First-principles data

## Mo2Ge in I4/mcm
HSE06 results
density of electronic states g(E) within roughly 0.4 eV on either side of the Fermi level: 0.630 states/eV per atom
largest normal-mode wavenumber at the simulation cell's Brillouin-zone center: 345.7 cm⁻¹

## ordered BeZnTe₀.₅S₁.₅ in #8
r2SCAN results
hole effective mass m_h* harmonically averaged over directions: 0.372 m_e
largest normal-mode wavenumber at the simulation cell's Brillouin-zone center: 548.3 cm⁻¹
formation energy referenced to the Cm phases of BeZnS₂ and BeZnTe₂: 52.26 meV/atom

## Cs₂ZnSnTe₄ in #121
HLE17 results
hole effective mass m_h* harmonically averaged over directions: 0.804 m_e

## ordered Sc₀.₂₅Ga₀.₂₅Al₀.₅N in #156, -1.5% strain applied along the [0001] axis
r2SCAN results
average transverse strain: 0.400 %

## LiZrIrPb in #216, with the lattice vectors of LiZrIrSn
DD-PBE0 results
calculated minimum direct band gap: 2.230 eV

## GaBP₂ in #160, (0001) biaxial strain, ε = +2%
r2SCAN results
calculated band gap: 0.95 eV

## Co₂B in #140
WC results
density of electronic states g(E) within roughly 0.2 eV on either side of the Fermi level: 1.018 states/eV per atom
spin polarization ratio near the Fermi energy: -49.38 %
maximum atom-resolved spin moment: 1.005 μ_B
measured: ordered moment = 0.8 μB (tetragonal CuAl2-type, for Co)

## CaB₂GeO₆ in #148
HSE06 results
frequency of the lowest Γ-point optical mode (negative values denote imaginary frequencies): 185.9 cm⁻¹

## Zr4AuInN2 in P-6m2
r2SCAN+SOC results
E_f: -1.23 eV/atom

## HfSnPtSe5S in P1
r2SCAN results
remark: doubtful: it includes the strain energy of another functional's geometry
E_f: -0.78 eV/atom

## LaAgBi₂ in #129
vdW-DF-cx results
density of electronic states g(E) within roughly 0.2 eV on either side of the Fermi level: 0.329 states/eV per atom

## SrCu₂Al in #194
HSE06 results
E_f: -0.24 eV/atom

## CdCrSn in #129
r2SCAN+rVV10 results
density of electronic states g(E) within roughly 0.4 eV on either side of the Fermi level: 0.487 states/eV per atom
largest normal-mode wavenumber at the simulation cell's Brillouin-zone center: 221.0 cm⁻¹
maximum atom-resolved spin moment: 3.790 μ_B

## BiSbTe₃ in #10
r2SCAN+D3(BJ) results
remark: without LO-TO splitting
top zone-centre optical mode: 162 cm⁻¹
measured: BiSbTe3 (alloy, R-3m): highest zone-centre phonon = 155.5 cm⁻¹ (Raman)

## Ti₃TaIr₂ in #65
r2SCAN results
electron-phonon interaction constant lambda: 0.444
average distance an electron travels between collisions at room temperature: 9.011 nm

## ZrS₂ in #166
HSE06+D3(BJ) results
calculated minimum direct band gap: 2.293 eV